IrSb3 (Im-3), on the r2SCAN structure by HSE06 with spin-orbit coupling → calculated energy gap 0.69 eV
CdNa2Ge2Se6 (Cc) by HSE06 → calculated energy gap 2.47 eV
SnNiZr half-Heusler by r2SCANh → calculated energy gap 0.89 eV; vs experiment: band gap 0.46 eV (activation of high-temperature resistivity)
EuB6 (Pm-3m) by r2SCANh → calculated energy gap 0.00 eV